Computed values

MgBeSi2As4 (I-4), Ga substituting for Si (site 2 of 2), 1 in 10 / r2SCAN / lattice parameter a: 5.588 Å / c-axis lattice parameter: 10.88 Å / ⟨d⟩ from the doped site to its 4 NNs: 2.464 Å / volume change per atom: 0.421 %
GeS2 (I-42d) / r2SCAN / lattice parameter a: 5.660 Å / c-axis lattice parameter: 9.032 Å [observed: a = 5.48, c = 9.143 Å (diffraction)]
Bi2AgPd9 (P4/mmm) / r2SCAN / lattice parameter a: 4.055 Å / c-axis lattice parameter: 12.13 Å
CoCsC4O4 (I-4) / HSE06 / lattice parameter a: 8.638 Å / c-axis lattice parameter: 5.476 Å
Sr4OCl6 (P63mc), Pb substituting for Sr (10-fold site), 1 in 16 / HSE06 / lattice parameter a: 9.525 Å / c-axis lattice parameter: 7.248 Å / mean dopant–nearest-neighbour distance: 2.208 Å / volume change per atom: 0.122 %
B2 PdCu (Pm-3m), Ti substituting for Cu, 1 in 16 / r2SCAN / lattice parameter a: 2.986 Å / ⟨d⟩ from the doped site to its 8 NNs: 2.574 Å / volume change per atom: 0.679 %
Al2InP2Sb (P3m1) / r2SCAN / lattice parameter a: 4.098 Å / c-axis lattice parameter: 10.24 Å / crystallographic density D_x: 3.929 g/cm³ / mean nearest-neighbour (NN) spacing: 2.479 Å / closest atom–atom distance: 2.380 Å
Zn2PdLaSi (Imm2), In_{Si}, 11.1% In / r2SCAN / lattice parameter a: 4.313 Å / length of lattice vector b: 4.359 Å / c-axis lattice parameter: 10.16 Å / ⟨d⟩ from the doped site to its 5 NNs: 2.696 Å / volume change per atom: 1.528 %